Calculated properties

formula; symmetry; system; method; remark; result; experiment
V2C; Pnma; -; DFT (r2SCAN); -; bulk modulus 245 GPa; -
KLaCu2Sb2; C2/m; -; DFT (r2SCAN); -; energy of formation -0.67 eV/atom; -
Y2AlGe2; Immm; -; DFT (r2SCAN); -; resistivity at 300 K of a square wire 8 nm wide in r2SCAN 23.3 μΩ cm; -
claudetite II (As2O3); -; element: O; PET-MAD, harmonic (on a structure that the potential relaxed and DFT didn't); -; "lowest optical phonon at Γ (negative if imaginary) by a learned potential 20 cm⁻¹; highest phonon at Γ without the LO shift by a learned potential 833 cm⁻¹; lowest phonon among the waves that double the cell (negative if imaginary) by a learned potential 12 cm⁻¹; top of the phonon spectrum by a learned potential 835 cm⁻¹"; highest zone-centre phonon = 814 cm⁻¹ (Raman)
α-ZnSO4; -; -; DD-r2SCANH with spin-orbit coupling; -; theoretical band gap 8.48 eV; -
Cs9Mn5F24; P4/mmm; -; r2SCAN+U; the magnetic order is undecided; "largest atomic moment 4.32 μB; magnetisation 0.06 T; lead of parallel spins over the best other order -17 meV per magnetic atom"; -
LiBF4; I41/amd; -; PBE0; -; volume 10.1 Å³/atom; LiBF4 (P3121): volume = 12.67 Å³/atom (200 K, diffraction)
Fe6ZnInH2; Fm-3m; transition: Curie; PBE force theorem, mean field; -; mean-field Curie temperature by the force theorem 1368 K; -
Pb3O4; Pbam; -; r2SCAN+rVV10; -; energy of formation -1.17 eV/atom; Pb3O4 (tetragonal, P42/mbc): formation enthalpy = -734.7 kJ/mol (298 K)
LiVF6; Fm-3m; -; DFT (PBE); -; "density 2.48 g/cm³; energy above competing phases -56 meV/atom; cohesive energy 4.58 eV/atom"; -
Sr2NI; R-3m; -; DFT (r2SCAN); -; "density 4.86 g/cm³; energy above competing phases -68 meV/atom; cohesive energy 3.71 eV/atom"; -
Na2FeTeO6; C2/c; -; DFT (r2SCAN); -; energy of formation -1.53 eV/atom; -
NH4Br; P4/nmm; -; DFT (PBE); -; net moment 0.00 μB/atom; -
Hg3F2; I4/mmm; -; r2SCAN+D4; -; volume 21.5 Å³/atom; -
Ca7La2Os; P-6m2; -; DFT (r2SCAN); -; volume 40.8 Å³/atom; -
CsCa(OH)3; P63/m; -; DFT (r2SCAN); -; theoretical least direct gap 5.17 eV; -
perovskite YScO3; -; -; DFT (r2SCAN); -; net moment 0.00 μB/atom; -
NiBe3; P6_3/mmc; no spin; DFT (r2SCAN); -; "density 4.26 g/cm³; cohesive energy 4.29 eV/atom; states at Fermi level 0.289 per eV per atom"; -
ScNiSi; Imm2; -; DFT (r2SCAN); -; volume 14.8 Å³/atom; ScNiSi (Pnma): volume = 14.81 Å³/atom (diffraction)
Zr8Co16Sn7C2; I4/mmm; -; a learned potential, on a structure that the potential relaxed and DFT didn't; -; "volume by a learned potential, on a structure that it relaxed and DFT didn't 14.47 Å³ per atom; formation energy by a learned potential, on a structure that it relaxed and DFT didn't -0.311 eV per atom; energy above rivals by a learned potential, on a structure that it relaxed and DFT didn't 146 meV per atom"; -
Rb2SeCl6; Fm-3m; -; hybrid DFT (HSE06); -; theoretical band gap 3.12 eV; -
Nb2V2O7F5; P1; -; r2SCAN+rVV10; -; lead of parallel spins over the best other order -1 meV per magnetic atom; -
HgCdPCl2; C2/m; -; DFT (r2SCAN); -; "shear modulus 16 GPa; Young's modulus 43 GPa"; -
Na2CoTeO6; R3; -; r2SCAN+U; -; "density 4.63 g/cm³; energy above competing phases 19 meV/atom"; -
Ca2La2O2S3; R-3m; -; r2SCAN+rVV10; -; "density 4.25 g/cm³; energy above competing phases -1 meV/atom; cohesive energy 6.14 eV/atom"; -
Ta2V3Al; P6_3/mmc; -; DFT (r2SCAN); -; energy of formation -0.18 eV/atom; -
CaLa2ZrO6; P2_1/c; -; hybrid DFT (HSE06); -; theoretical least direct gap 6.16 eV; -
Cs2NiI6; Fm-3m; -; hybrid DFT (HSE06); -; theoretical least direct gap 0.47 eV; -
TlAgCdSe2; P2_1/m; -; hybrid DFT (HSE06); -; theoretical least direct gap 1.07 eV; -
RbMgRhI6; Imma; -; r2SCAN+rVV10; -; volume 40.9 Å³/atom; -
CuPS; Cm; -; HSEsol; -; theoretical band gap 0.95 eV; -
HBr3; P-1; -; r2SCAN+rVV10; -; theoretical band gap 1.87 eV; -